DFT results

PET-OMat-S (machine-learned potential) gives Ti$_3$CrTe$_6$ [R$\bar{3}$] a C$_{44}$ of 46.12 GPa, a Poisson's ratio (Hill) of 0.131, a longitudinal sound velocity v$_l$ (polycrystalline) of 3.542 km s⁻¹, a v$_t$ (polycrystal) of 2.309 km s⁻¹ and a Debye temperature from elastic constants of 258.3 K. HSE06+D3 predicts that C2H3AgClN [P21/m] (at 3 GPa) has a longest Ag–neighbour distance in the first coordination sphere of 2.036 Å and a ΔV/V$_0$ of -15.79 %. MGGAC gives TiCo$_4$Al$_3$ [I4/mmm] (at 6 GPa) a net spin moment of 0.16 μB/atom. r2SCAN+rVV10 gives ZnSnO$_2$ [Imma] (remark: doubtful: it includes the strain energy of another functional's geometry) a ΔE$_f$ of -1.30 eV atom⁻¹. DFT-PBEsol predicts that Hf$_3$Pb$_3$C$_4$Ge$_2$ [Pmm2] has a ΔE$_f$ of 0.75 eV atom⁻¹. HSEsol gives Ti$_4$CoNi$_8$Al$_3$ [P4/mmm] (at 8 GPa) (remark: doubtful) an atomic volume of 11.7 Å³/atom. LAK predicts that C$_{13}$H$_{11}$Br$_2$N$_2$Sb [Cm] (+2% biaxial strain in the (001) plane) has a hole eff. mass (directional harmonic avg.) of 6.484 mₑ. AM05 gives Ag$_2$In$_3$Sn [C2/m] a calculated bandgap of 0.00 eV. DFT-r2SCAN gives F6 Na2 Th1 [No. 71] a bulk modulus B$_0$ of 49 GPa. WC predicts that Lu$_3$ZnN [P4/mmm] has an atomic volume of 18.4 Å³/atom. DFT-HSE06 gives Ti$_2$V$_2$C$_3$N [R$\bar{3}$m] a bulk modulus B$_0$ of 319 GPa. DFT-PBEsol predicts that ScPt$_2$Sn [Cmcm] has a calculated bandgap of 0.00 eV. WC predicts that Mg4IrPtAl2 [P-6m2] (at 4 GPa) has a calculated bandgap of 0.00 eV. DFT-HSE06 predicts that chromium trihydride [Pm$\bar{3}$m] has a calculated bandgap of 0.00 eV. DFT-r2SCAN gives W$_2$S$_3$ [P2$_1$/m] (+1% biaxial strain in the (001) plane, other dimensions held) a density of states within about 0.2 eV of the Fermi energy of 0.289 states/eV per atom, a strain energy E$_s$ of 2.638 meV per atom and a half-trace of the in-plane stress tensor (compression negative) of 2.685 GPa. DFT-r2SCAN gives ScBiO3 [Cc] (+1.5% uniaxial strain along [001], other dimensions held) (remark: doubtful) a hole eff. mass (directional harmonic avg.) of 1.903 mₑ. HSEsol gives molybdenum ditelluride [P$\bar{6}$m2] a calculated smallest valence-to-conduction band gap at the same k-point of 1.425 eV. Experimentally, MoTe2 (P63/mmc) has a smallest direct gap of 1.06 eV (spectroscopic ellipsometry). AM05 predicts that ZrPdAl [Imma] has a density of states within about 0.2 eV of the Fermi energy of 1.083 states/eV per atom. DFT-PBEsol predicts that Sc$_4$PTe$_4$ [I4/m] has an atomic volume of 25.3 Å³/atom. DFT-r2SCAN predicts that Co5Ni [Cmmm] has a density of states within about 0.2 eV of the Fermi energy of 0.911 states/eV per atom, a spin polarization near the Fermi level of -70.56 % and a maximum spin magnetic moment on a single atom of 1.943 Bohr magnetons. DFT-HSE06 predicts that lanthanum zirconate [Fd$\bar{3}$m] (-2% biaxial strain in the (001) plane) has an electron effective mass of 0.85 mₑ. PET-MAD-S 1.6 (machine-learned potential) gives RaSr$_2$PdO$_5$ [Immm] (-1.6% uniaxial strain along [010]) an atomic volume of 15.4 Å³/atom. DFT-HSE06 gives LuAgS2 [I41md] (at 1.5 GPa) an electron effective mass of 0.27 mₑ. DFT-PBEsol predicts that CdSbO$_2$Cl [C2/m] has an atomic volume of 16.8 Å³/atom. DFT-r2SCAN predicts that AmBi [R$\bar{3}$m] has a ΔE$_f$ of -0.79 eV atom⁻¹. MACE-MPA-0 (machine-learned potential) gives In$_4$AlN$_3$Sb$_2$ [Imm2] a lowest zone-centre optic mode frequency (negative when imaginary) of 14.48 cm^-1. LAK predicts that BaPb$_2$Nb$_2$O$_8$ [R3m] (remark: doubtful: it includes the strain energy of another functional's geometry) has a ΔE$_f$ of -2.62 eV atom⁻¹. HSE03 predicts that α-titanium aluminum carbide 312 has a calculated bandgap of 0.00 eV. Experiment gives it a band gap of 0 eV (MAX phase, a metal, no gap). rev-vdW-DF2 gives SnPt$_4$Se$_{10}$ [C2/m] (at 3 GPa) an atomic volume of 20.5 Å³/atom. MACE-MPA-0 (machine-learned potential) predicts that NaRuO3 [R-3m] has a ΔE$_f$ of -1.22 eV atom⁻¹. vdW-DF-cx predicts that ordered Zn$_{0.5}$Cd$_{0.5}$TlF$_3$ [P4/mmm] (at 3 GPa) has a calculated smallest valence-to-conduction band gap at the same k-point of 3.950 eV. TPSS predicts that Cu$_7$Ag [P$\bar{6}$m2] has a density of states within about 0.2 eV of the Fermi energy of 0.342 states/eV per atom.